Computed values

Q: What does HSE06 give for hexagonal indium(III) nitride(10-10) (6.1 Å film)?
A: The theoretical E_g (direct) is 1.336 eV.
Experiment gives bulk InN (P63mc) a band gap of 0.69 eV.

Task: estimate the PBEsol result for the (110) surface of Na2ClF (space group P4/mmm) (10.6 Å film).
Answer: theoretical E_g (direct) 5.245 eV

Q: What does PBEsol+D3(BJ) give for a free-standing 2D crystal of Bi3SbTe6 (space group Pm) (1 layer)?
A: The theoretical E_g (direct) is 1.122 eV.

Q: What does HSE06@PBE give for Ga2InN3 (space group Cmc2_1)?
A: The theoretical E_g (direct) is 1.929 eV.

Task: estimate the LDA result for a free-standing 2D crystal of BiSbTe3 (space group R3m) (2 layers).
Answer: theoretical E_g (direct) 0.485 eV

Task: estimate the r²SCAN+rVV10 result for the (11-20) surface of KInS2 (space group R-3m) (7.9 Å film).
Answer: theoretical E_g (direct) 2.989 eV

Task: estimate the r2SCAN result for SnPb2SeTe2(100) (space group Imm2) (4.4 Å film).
Answer: theoretical E_g (direct) 1.143 eV

Q: What does r²SCAN+D3(BJ)-ATM give for 2H-CuGaO2(10-10) (5.2 Å film)?
A: The theoretical E_g (direct) is 1.788 eV.
When bulk CuGaO2 (Pna21) is measured, the band gap is 1.47 eV (powder, diffuse reflectance absorption edge).

Q: What does PBEsol+D3 give for a free-standing 2D crystal of ordered In0.5Ga0.5S (space group R3m) (2 layers)?
A: The theoretical E_g (direct) is 1.405 eV.

Task: estimate the LDA result for the (100) surface of Ge4Si (space group C2/m) (17.1 Å film, hydrogen-capped) (remark: doubtful: the cell's symmetry or starting geometry may have kept it from a lower structure).
Answer: theoretical E_g (direct) 0.806 eV
Experimentally, Si0.2Ge0.8 (hexagonal (lonsdaleite, 2H) random alloy, P63/mmc) has a band gap of 0.57 eV (nanostructure, 4 K, photoluminescence).

Q: What does PBE0@PBE give for zirconium dioxide (ZrO2) (space group Pnma)?
A: The theoretical E_g (direct) is 6.995 eV.
When ZrO2 (monoclinic, P21/c) is measured, the smallest direct gap is 5.3 eV (electron energy loss spectroscopy).

Task: estimate the PBEsol result for BiNbLi2O6(11-20) (space group R-3) (7.8 Å film).
Answer: theoretical E_g (direct) 1.051 eV

Q: What does HSE06 give for MgSiO3 (space group R3c)?
A: The theoretical E_g (direct) is 6.882 eV.
In the lab, MgSiO3 (enstatite, Pbca) shows a band gap of 8.8 eV (300 K, normal-incidence specular reflectance).

Q: What does LDA give for a free-standing 2D crystal of SnSb2Te4 (space group R-3m) (1 layer)?
A: The theoretical E_g (direct) is 0.744 eV.

Q: What does HSE06@PBE give for the (100) surface of Ga2AlAs2Sb (space group Imm2) (8.4 Å film)?
A: The theoretical E_g (direct) is 1.318 eV.

Task: estimate the PBE+D3(BJ) result for ordered GaTe0.5Se0.5 (space group P3m1).
Answer: theoretical E_g (direct) 0.325 eV
In the lab, GaTe0.5Se0.5 (alloy, monoclinic, C2/m) shows a band gap of 1.8 eV (nanostructure, photoluminescence).

Q: What does rev-vdW-DF2 give for β-tin(IV) nitride(0001) (8.6 Å film) (remark: doubtful: the gap is so narrow that the bands may be crossed or inverted)?
A: The theoretical E_g (direct) is 0.021 eV.
When bulk Sn3N4 (Fd-3m) is measured, the band gap is 1.6 eV (powder, soft X-ray absorption and emission spectroscopy).

Q: What does PBEsol give for VScSr2O6(100) (space group I4/m) (11.1 Å film)?
A: The theoretical E_g (direct) is 1.683 eV.

Task: estimate the PBE+D3(BJ) result for Bi4SeS5 (space group Pm).
Answer: theoretical E_g (direct) 0.471 eV

Task: estimate the r²SCAN+rVV10 result for Al2TeSe (space group R3m).
Answer: theoretical E_g (direct) 1.803 eV

Task: estimate the rSCAN result for a (11-20) film of AlN (about 11 Å thick).
Answer: theoretical E_g (direct) 3.463 eV

Q: What does PBEsol+U give for the (010) surface of Ti2N2O (space group Cmc21) (6.1 Å film)?
A: The theoretical E_g (direct) is 2.387 eV.

Q: What does PBE0@PBE give for the (110) surface of ZnO (space group F-43m) (6.5 Å film)?
A: The theoretical E_g (direct) is 3.705 eV.
As measured, bulk ZnO (zinc blende, F-43m) has a band gap of 3.27 eV.

Task: estimate the HSE06 result for the (11-20) surface of Al2NP (space group R3m) (5.2 Å film).
Answer: theoretical E_g (direct) 1.644 eV

Q: What does PBEsol+D3(BJ) give for AlGa2P3 (space group I-4m2)?
A: The theoretical E_g (direct) is 1.658 eV.

Task: estimate the PBE0@PBE result for ordered Ga0.5Al0.5Sb(11-20) (space group P3m1) (4.4 Å film).
Answer: theoretical E_g (direct) 2.686 eV

Q: What does HSE06 give for VTaO5(010) (space group P2_1/m) (5.6 Å film)?
A: The theoretical E_g (direct) is 3.665 eV.

Q: What does HSE06@PBE give for the (100) surface of CsO3Cl (space group Pmn21) (9.8 Å film)?
A: The theoretical E_g (direct) is 6.710 eV.

Task: estimate the HSE06@PBE result for a (010) slab of silicon dioxide (SiO2) (space group Pna2_1) (10.6 Å film).
Answer: theoretical E_g (direct) 5.688 eV
In experiments on bulk SiO2 (P42/mnm), the optical gap is 8.75 eV (single crystal, 290 K, optical absorption threshold).

Task: estimate the HSE06@PBE result for a (001) surface slab of gallium(III) nitride (GaN) (about 8 Å thick).
Answer: theoretical E_g (direct) 2.900 eV

Task: estimate the HSEsol result for the (10-10) surface of wurtzite ZnSe (space group P63mc) (6.9 Å film).
Answer: theoretical E_g (direct) 2.884 eV
When bulk ZnSe (wurtzite, P63mc) is measured, the band gap is 2.8 eV (0 K, direct).

Task: estimate the PBE0@PBE result for ordered Ge0.5Si0.5O2(010) (space group Pc) (15.3 Å film).
Answer: theoretical E_g (direct) 4.216 eV